Computed values

Task: estimate the DD-r²SCANH result for SnGe2Si3N8 (Cc).
Answer: theoretical minimum direct band gap 5.195 eV

Q: What does r²SCAN give for Ba4 Bi2 S1 (I4/mmm, tetragonal)?
A: The E_form is -1.45 eV/atom.

Task: estimate the AK13 result for Al4 As2 Ga1 Sb3 (I4̄m2, tetragonal).
Answer: average high-frequency dielectric constant 9.192 and directionally averaged long-wavelength refractive index 3.032

Q: What does HSE06 give for Cd1 O7 Si2 Zr1 (C2, monoclinic) (uniaxially strained by -3% along [100])?
A: The cell volume per atom is 12.2 Å³ per atom.

Q: What does SevenNet-0 (machine-learned potential) give for Co5 Cu2 (C2/m, monoclinic)?
A: The cell volume per atom is 11.1 Å³ per atom.

Q: What does r²SCAN give for YBiO4 (I41/amd) (remark: doubtful: the cell is unstable against strain in DFT)?
A: The elastic tensor component C11 is 194.9 GPa, the elastic tensor component C12 is 51.68 GPa, the elastic tensor component C13 is 87.71 GPa, the elastic tensor component C33 is 277.2 GPa and the elastic tensor component C44 is 47.67 GPa.

Q: What does HSE06 give for Re2 S1 Se1 Te2 (R3m, rhombohedral)?
A: The DOS near EF (about ±0.2 eV) is 0.392 states/eV per atom, the spin polarization ratio near the Fermi energy is 89.98 % and the maximum site-projected spin moment is 0.903 μ_B.

Q: What does PBEsol give for rutile SnO2 (P42/mnm) (+2.25% shear strain between [110] and [001]) (remark: doubtful: two programs disagree under PBEsol)?
A: The theoretical bandgap is 1.00 eV.
Experiment gives unstrained SnO2 (P42/mnm) a band gap of 3.6 eV (300 K, optical).

Q: What does r²SCAN give for Cr1 Pd3 (I4/mmm, tetragonal) (pressurized to 2.5 GPa)?
A: The cell volume per atom is 14.6 Å³ per atom.

Q: What does PBEsol give for H1 K1 S1 (Pmc2₁, orthorhombic)?
A: The theoretical minimum direct band gap is 3.038 eV.

Q: What does LDA give for TaOBr2I (C2/m) (remark: doubtful: it includes the strain energy of another functional's geometry)?
A: The E_form is -1.82 eV/atom.

Q: What does PBEsol give for Ba2 Cu1 Ir1 O6 (I4/m, tetragonal) ((100) biaxial strain, ε = +2%)?
A: The average in-plane stress (tensile positive) is 3.798 GPa.